DFT results

r2SCAN+D3(BJ)-ATM+SOC run on triclinic C₅H₃BrN₂O₂ (space group P1, no. 1), at 4 GPa finished: calculated direct band gap = 2.280 eV
DD-r2SCANH run on tetragonal TiZrBa₂O₆ (space group P4/mmm, no. 123) finished: calculated direct band gap = 3.849 eV, median of the energy distribution of optical transitions = 9.742 eV
AM05 run on tetragonal TlRb₂Cl₅ (space group I4mm, no. 107) finished: calculated direct band gap = 2.429 eV
GW (G₀W₀@PBEsol) run on monoclinic Cd₃S₂Te (space group Cm, no. 8) finished: calculated direct band gap = 1.044 eV
GLLB-SC run on beta-acetonitrile (C₂H₃N) finished: calculated direct band gap = 10.12 eV
DFT-LDA run on tetragonal silica (space group I4₁/amd, no. 141) finished: calculated direct band gap = 7.260 eV; vs observed: SiO2 (P42/mnm): optical gap 8.75 eV (single crystal, 290 K, optical absorption threshold)
WC run on NaScTi2O6 (space group R3), on the lattice of NaScPb2O6 finished: calculated direct band gap = 3.394 eV
HSE06 hybrid DFT run on BaSr2MgTe4 (space group P2/m) finished: calculated direct band gap = 2.143 eV, hole conductivity effective mass (directional harmonic mean) = 0.343 m0
optB88-vdW run on rhombohedral B₃N₂As (space group R32, no. 155), biaxial ε∥ = -2.25%, (0001) plane finished: calculated direct band gap = 1.596 eV
DD-r2SCANH run on MgLa2Te4 (space group R-3m) finished: calculated direct band gap = 2.658 eV
HSEsol run on orthorhombic Ga₂STe₂ (space group Imm2, no. 44) finished: calculated direct band gap = 2.298 eV, hole conductivity effective mass (directional harmonic mean) = 0.377 m0
HSE06 hybrid DFT run on orthorhombic InZnPO (space group Pmc2₁, no. 26), -2.25% uniaxial deformation along [100] (remark: doubtful) finished: calculated direct band gap = 0.300 eV
BEEF-vdW run on Cs4RbKSb2 (space group P-62m), on the lattice of Cs4RbKBi2 finished: calculated direct band gap = 0.287 eV
HSE06 hybrid DFT run on hexagonal antimony trifluoride (space group P6₃/mmc, no. 194) finished: calculated direct band gap = 5.551 eV, median of the energy distribution of optical transitions = 8.193 eV
DD-RSH-CAM run on tetragonal IrCaNaH₆ (space group P4/nmm, no. 129) finished: calculated direct band gap = 6.220 eV
v2-sregTM run on tetragonal Bi₂CuAuO₂S₂ (space group P4̄m2, no. 115) finished: calculated direct band gap = 0.702 eV